Calculated properties

With r²SCAN, we obtain for BaAg₂Ge₂ (I4/mmm) a cell length a of 4.632 Å and a lattice parameter c of 10.717 Å. When BaAg2Ge2 (I4/mmm) is measured, a = 4.58, c = 10.69 Å (ThCr2Si2 type).
With r²SCAN, we obtain for SrNiGe (Pnma) (axes b < a < c) a cell length a of 5.718 Å, a cell parameter along the b axis of 4.142 Å and a lattice parameter c of 11.421 Å. In the lab, SrNiGe (Pnma) shows a = 5.727, b = 4.174, c = 11.4 Å (293 K, diffraction, on the paper's own axes).
Calculations on wurtzite-structure GaN containing 4.17 at.% lithium and 8.33 at.% hafnium relative to total cations (fully relaxed, single Ga₄₂Hf₄Li₂N₄₈ SQS) with LDA (remark: not checked against measurements) yield a cell length a of 3.186 Å and a lattice constant c of 5.158 Å.
Calculations on Hf₀.₅Zr₀.₅O₂ (Pca2₁) doped with Si at 6.25% of the cation sublattice ((111) layer biaxially strained by 0%, one Hf₁₅Zr₁₅Si₂O₆₄ quasirandom cell, no configurational averaging) with LDA (remark: not checked against measurements) yield a cell length a of 5.216 Å, a cell parameter b of 4.981 Å and a lattice constant c of 4.987 Å.
Calculations on (Zn, Hf) co-doped layered hexagonal AlN with 8.33% Zn and 8.33% Hf on the cation sites, layers held flat (fully relaxed, single Al₄₀Zn₄Hf₄N₄₈ SQS) with LDA (remark: not checked against measurements) yield a cell length a of 3.319 Å and a lattice constant c of 4.214 Å.
With HSE06, we obtain for wurtzite GaN doped with 33.3% Sc on the cation sites (fully relaxed, single Ga₃₂Sc₁₆N₄₈ SQS) a cell length a of 3.304 Å and a lattice constant c of 5.202 Å.
Calculations on WSi₂ (I4/mmm) (C11b crystal structure, hydrostatic pressure held at 4 GPa) with GGA-PBEsol yield a cell length a of 3.184 Å and a lattice parameter c of 7.780 Å. Measurements on WSi2 (MoSi2 type, I4/mmm) at ambient pressure find a = 3.212, c = 7.835 Å.
Calculations on Zr2Cd (I4/mmm) with GGA-PBEsol yield a cell length a of 3.036 Å and a lattice parameter c of 13.882 Å.
Calculations on wurtzite-structure AlN containing 4.17 at.% zinc and 4.17 at.% hafnium relative to total cations (fully relaxed, single Al₄₄Zn₂Hf₂N₄₈ SQS) with r²SCAN+rVV10 (remark: not checked against measurements) yield a cell length a of 3.131 Å and a lattice constant c of 4.995 Å.
Calculations on a coherent, periodic multilayer of rock-salt-type SrO and BaO with layers parallel to (111) (space group R-3m, 1 then 1 cation planes repeated, stress-free, pseudocubic axes c ≥ b ≥ a) with GGA-PBEsol (remark: not checked against measurements) yield an a-axis length of 5.309 Å, a unit-cell edge length b of 5.309 Å, a lattice parameter c of 5.309 Å, a formula-unit volume of 37.40 Å3 and a largest deviation of α, β or γ from 90° of 0.2 °.
Calculations on NaCl-type GaN with 4.17% Zn and 4.17% Zr substitution on the cation sublattice (fully relaxed, single Ga₄₄Zn₂Zr₂N₄₈ SQS) with LDA (remark: not checked against measurements) yield a cell length a of 4.208 Å.
Calculations on (Ca, Ti) co-doped layered hexagonal GaN with 16.7% Ca and 16.7% Ti on the cation sites, layers held flat (fully relaxed, single Ga₃₂Ca₈Ti₈N₄₈ SQS) with LDA (remark: not checked against measurements) yield a cell length a of 3.423 Å and a lattice constant c of 4.546 Å.
Calculations on Al₀.₇₅Sc₀.₂₅N, layered hexagonal, buckling suppressed by constraint, Ga dopant on 16.7% of cation sites (in-plane cell vectors of the wurtzite phase's (0001) plane scaled by +2% biaxial strain, one special quasi-random Al₂₈Sc₁₂Ga₈N₄₈ cell) with GGA-PBEsol (remark: not checked against measurements) yield a cell length a of 3.297 Å and a lattice constant c of 4.449 Å.
Calculations on wurtzite-structure AlN containing 8.33 at.% zinc and 8.33 at.% zirconium relative to total cations ((0001) layer biaxially strained by -3%, one Al₄₀Zn₄Zr₄N₄₈ quasirandom cell, no configurational averaging) with r²SCAN (remark: not checked against measurements) yield a cell length a of 3.074 Å and a lattice constant c of 5.121 Å.
With r²SCAN+rVV10, we obtain for AlN, layered hexagonal, buckling suppressed by constraint, Y dopant on 41.7% of cation sites (fully relaxed, single Al₂₈Y₂₀N₄₈ SQS) (remark: not checked against measurements) a cell length a of 3.588 Å and a lattice constant c of 4.617 Å.
With GGA-PBEsol, we obtain for polar orthorhombic (Pca21) HfO₂ (0% biaxial strain in the (111) plane of the film) (remark: not checked against measurements) a cell length a of 5.229 Å, a cell parameter b of 5.018 Å and a lattice constant c of 5.041 Å.